Simulation summary

When Ti2ZrHfSi8 [Cm] is calculated with PBE, the shortest bond length from Zr to its first coordination sphere is 2.688 Å and the maximum first-shell bond length around zirconium is 3.015 Å. When ordered Sn0.5Ge0.25Si0.25 [C2/m] is calculated with vdW-DF-cx, the atomic volume is 28.6 Å3/atom. When Sc5InAlN7 [Cm] is calculated with PBEsol, the atomic volume is 11.0 Å3/atom. We ran PBE on a two-dimensional structure of NbSSe (-0.75% biaxial strain in its plane) and found that its calculated band gap is 0.00 eV. When CoW [R-3m] is calculated with r2SCAN, the near-Fermi-level density of states (DOS, window half-width ≈ 0.2 eV) is 0.867 states/eV per atom, the avg. Fermi velocity v_F is 4.599 10⁵ m/s, the degree of spin polarisation around E_F is -15.91 % and the largest atomic spin magnetic moment is 1.564 μB. We ran rev-vdW-DF2 on a two-dimensional structure of GeSc2Te4 (+2.4% biaxial strain in its plane) and found that its strain-induced change in total energy is 7.202 meV per atom and its mean in-plane stress (σ_xx + σ_yy)/2 (negative in compression) is 2.550 N/m. When GaB2N2Sb [Cm] is calculated with PET-OMAD-S (machine-learned potential), the G_Hill is 38.56 GPa, the E_VRH is 94.78 GPa, the Hill-averaged Poisson ratio is 0.229, the longitudinal acoustic velocity (polycrystalline average) is 4.987 km/s, the transverse elastic wave velocity in the polycrystal is 2.957 km/s and the elastic-constant Debye temperature T_D is 394.2 K. When HfTi2CN2 [I4/mmm] is calculated with LAK, the calculated band gap is 0.00 eV. We ran PBE on Al3Ga2InN6 [P3m1] (-0.8% biaxial strain in the (10-10) plane) (remark: doubtful) and found that its static dielectric constant ε_0 is 10.1. We ran PBE+D3(BJ) on MoReS3Te [P3m1] (-1.5% biaxial strain in the (0001) plane) and found that its atomic volume is 18.1 Å3/atom. We ran PBE on ZrTa2N3 [P-62m] and found that its ρ_calc is 11.50 g/cm^3, its mean nearest-neighbour distance is 2.156 Å, its unit cell dimension a is 5.286 Å, its c-axis lattice parameter is 2.954 Å and its Zr-site bond length averaged over the 3 nearest neighbours is 2.143 Å. We ran LDA on HgIn2Te4 [Ama2] and found that its E_form is -0.27 eV/atom. We ran PBEsol on Ta2CuLiO6 [R3] and found that its electron effective mass is 0.83 m0. When cubic cadmium(II) telluride is calculated with PW91 (remark: without LO-TO splitting), the highest phonon wavenumber at q = 0 (without LO–TO splitting) is 134 1/cm. As measured, it has a highest zone-centre phonon of 141 cm⁻¹ (Raman scattering). When antiperovskite Na3OCl (-2% biaxial strain in the (001) plane) is calculated with r2SCAN, the calculated direct gap E_g,dir is 2.827 eV. When ideal beta-cristobalite germanium(IV) oxide is calculated with MACE-MPA-0 (machine-learned potential), the atomic volume is 21.4 Å3/atom. Experiment gives GeO2 (P42/mnm) a volume of 9.26 Å³/atom (diffraction).